According to r2SCAN, monoclinic Sc5InAlN7 in Cm, no. 8 has a hole mass (harmonic mean over directions) of 0.619 m_e.

According to PBE, RuCo2 in Fm-3m has a volume of 14 Å³/atom.

At the PET-OMAD-S (machine-learned potential) level, Li2BiSbO6 in R3 (-0.8% biaxial strain in the (0001) plane) shows an energy relative to the unstrained cell of 1.292 meV/atom and a mean in-plane stress, positive in tension of -2.148 GPa.

Measurements on ZnTe (F-43m) find a band gap of 2.2 eV (approximate). At the HSE06@PBE level, ZnTe shows a calculated band gap of 1.9 eV.

According to PBE, orthorhombic WP (+0.5% uniaxial strain along [100]) has a longest distance from W to its first shell of neighbours of 2.558 Å and a mean transverse strain of -0.140 %.

At the PBEsol level, rhombohedral Cs2IrCl3I3 in R3m, no. 160 shows an energy of formation of -1.1 eV/atom.

According to PBEsol, cubic Li2RhAl in F-43m, no. 216 (+3.6% uniaxial strain along [110], other dimensions held) has a density of states within about 0.2 eV of the Fermi level of 0.339 states/eV per atom, a mean Fermi velocity of 7.589 10⁵ m/s and a uniaxial stress, positive in tension of 5.300 GPa.

At the PBE level, tetragonal Sn2InTaO6 in P4/mmm, no. 123 (on the lattice of Pb2InTaO6) shows a calculated band gap of 1.6 eV.

At the PBE level, trigonal CoNiCu in P3m1, no. 156 (-2.4% uniaxial strain along [11-20], other dimensions held) (remark: doubtful) shows an energy relative to the unstrained cell of 6.919 meV/atom.

According to PBE, a sheet of InGaS2 (remark: doubtful) has an electron affinity of 4.4 eV.

According to PBEsol, monoclinic AsGaB2N4 in Pm, no. 6 has a mean distance from the B site to its 4 nearest neighbours of 1.648 Å.

At the rev-vdW-DF2 level, GeSnF4 in P4/nmm shows a calculated smallest direct gap of 2.836 eV.

According to PBEsol, HfGe2 in Cmcm (+1% biaxial strain in the (001) plane) has a density of states within about 0.2 eV of the Fermi level of 0.267 states/eV per atom, an energy relative to the unstrained cell of 2.187 meV/atom and a mean in-plane stress, positive in tension of 2.077 GPa.

As measured, unstrained YNbO4 (monoclinic fergusonite, C2/c) has a band gap of 4.55 eV (powder, UV-vis diffuse reflectance). According to HSE06@PBE, monoclinic YNbO4 in P2/c, no. 13 (+2% biaxial strain in the (010) plane) has a calculated smallest direct gap of 5.754 eV.

According to PBE, CuAu-type LiBi (remark: doubtful) has a density of states within about 0.2 eV of the Fermi level of 0.320 states/eV per atom.

At the mBJ level, tetragonal ordered Sc0.8In0.2N in I4/mmm, no. 139 (+1.5% biaxial strain in the (001) plane) shows a calculated smallest direct gap of 1.265 eV.